Q: What does PW91 give for tetragonal Tl2InSbS4 (space group #112) (remark: doubtful)?
A: The electron effective mass is 0.42 electron masses.

Task: estimate the PBE result for Ru2Ir3Si10 (space group I4/mmm).
Answer: volume 15 Å³ per atom

Q: What does PBEsol give for hexagonal K2Be2AsP (space group #187)?
A: The lowest optical phonon at the zone centre (negative if imaginary) is 73.75 cm⁻¹.

Task: estimate the revTPSS result for tetragonal PbZn2PSb (space group #99) (at 4 GPa).
Answer: theoretical band gap 0.0 eV

Q: What does PBE give for monoclinic BeZn3Te4 (space group #8) (uniaxial strain ε = +2% along [001])?
A: The energy relative to the unstrained cell is 2.269 meV/atom and the uniaxial stress, positive in tension is 1.343 GPa.

Task: estimate the PBEsol+D3(BJ) result for rock-salt SrS (space group #225) ([001] axis strained by +3%, remaining dimensions unchanged) (remark: doubtful).
Answer: electron effective mass 0.40 electron masses

Q: What does PBE give for B3As2Sb (space group P3m1) (-1.6% uniaxial strain along [0001])?
A: The theoretical band gap is 0.8 eV.

Experimentally, unstrained ZrTiO4 (alloy, Pbcn) has a band gap of 3.65 eV (diffuse reflectance at room temperature).
Task: estimate the PBEsol+D3(BJ)-ATM result for tetragonal ZrTiO4 (space group #119) ((001) in-plane biaxial strain of +2%).
Answer: theoretical smallest direct gap 2.475 eV

Q: What does PBE give for alpha-quartz SiO2 ((0001) in-plane biaxial strain of +1%)?
A: The energy relative to the unstrained cell is 0.345 meV/atom and the mean in-plane stress, positive in tension is 0.802 GPa.

Task: estimate the GFN1-xTB (tight binding) result for monoclinic Sn4Si3C (space group #6).
Answer: shear modulus (Hill average) 39.02 GPa and Young's modulus (Hill average) 105.0 GPa

Q: What does LDA give for trigonal LuInN2 (space group #156)?
A: The bulk modulus is 133 GPa.

Task: estimate the PBE+D3(BJ)-ATM result for delta-TiN (uniaxial strain ε = -2% along [001]) (remark: without LO-TO splitting).
Answer: highest zone-center phonon 594 cm⁻¹

Task: estimate the WC result for CuNiF4 (space group Cmmm) (-1.5% uniaxial strain along [100]).
Answer: magnetic moment 0.3 μB per atom

Task: estimate the rev-vdW-DF2 result for trigonal ZrSnS2Se2 (space group #164) (using the ZrTiS2Se2 cell parameters).
Answer: theoretical band gap 0.0 eV

Task: estimate the PBEsol result for 4H-Ge (ε_biax = +3% in the (10-10) plane, all other strains zero).
Answer: energy relative to the unstrained cell 20.73 meV/atom and mean in-plane stress, positive in tension 4.502 GPa

Task: estimate the r²SCAN result for trigonal InAlSb2 (space group #156) ((0001) in-plane biaxial strain of +1%).
Answer: lowest optical phonon at the zone centre (negative if imaginary) 40.41 cm⁻¹

Task: estimate the PBE result for cubic SiGeC4N8 (space group #215).
Answer: lattice constant a 6.793 Å, density 1.382 g/cm³ and mean distance to the nearest neighbour 1.284 Å

Task: estimate the MACE-MPA-0 (machine-learned potential) result for Ge2Si3 (space group R3m) (+1.2% biaxial strain in the (0001) plane).
Answer: volume 22 Å³ per atom

Task: estimate the PBEsol result for orthorhombic CaMgAsI (space group #25).
Answer: static dielectric constant 10

Q: What does PBEsol give for orthorhombic AgIn (space group #74)?
A: The density of states within about 0.2 eV of the Fermi level is 0.319 states/eV per atom and the mean Fermi velocity is 10.66 10⁵ m/s.

Q: What does PBE give for hexagonal Y2O3 (space group #164) ((0001) in-plane biaxial strain of -0.5%)?
A: The hole mass (harmonic mean over directions) is 0.907 m_e, the energy relative to the unstrained cell is 0.605 meV/atom and the mean in-plane stress, positive in tension is -1.420 GPa.

Q: What does PBE+U give for cubic K2CoNiF6 (space group #225)?
A: The largest spin moment on one atom is 2.770 μB.

Q: What does GW (G₀W₀@PBE) give for tetragonal SrLaGaO4 (space group #107) ((110) in-plane biaxial strain of +1.5%)?
A: The theoretical smallest direct gap is 5.347 eV.

Q: What does PET-OMat-S (machine-learned potential) give for SmLaSb2Te2 (space group P4mm) (-1.5% biaxial strain in the (100) plane)?
A: The energy relative to the unstrained cell is 3.942 meV/atom and the mean in-plane stress, positive in tension is -1.396 GPa.

Task: estimate the PBE result for monoclinic PtPdTe2Se2 (space group #6) (uniaxial strain ε = +1.2% along [010]).
Answer: density of states within about 0.2 eV of the Fermi level 0.415 states/eV per atom

Q: What does LDA give for rhombohedral Cs2CdSeSO6 (space group #166) (R-3m-type order, 0% pairs of dissimilar atoms) (remark: doubtful: it includes the strain energy of another functional's geometry)?
A: The formation energy is -1.6 eV per atom.

Q: What does PET-OMAD-S (machine-learned potential) give for tetragonal Sc2CH2 (space group #119) (remark: without LO-TO splitting)?
A: The highest zone-center phonon is 1593 cm⁻¹.

Q: What does PBE give for orthorhombic Fe2CoPtNi8 (space group #38)?
A: The magnetic moment is 1.1 μB per atom.

Task: estimate the r²SCAN result for hexagonal TaPbS2 (space group #194).
Answer: bulk modulus 78 GPa

Q: What does SevenNet-l3i5 (machine-learned potential) give for tetragonal La6ZnSnC2 (space group #123) (remark: without LO-TO splitting)?
A: The highest zone-center phonon is 338 cm⁻¹.

Q: What does PBEsol give for cubic Al4Sb3P (space group #215) ([111] axis strained by +3%, remaining dimensions unchanged) (remark: without LO-TO splitting)?
A: The highest zone-center phonon is 350 cm⁻¹.

Q: What does LDA give for CeYCo4Si4 (space group C2/m) (+2% biaxial strain in the (001) plane) (remark: doubtful)?
A: The density of states within about 0.2 eV of the Fermi level is 0.871 states/eV per atom.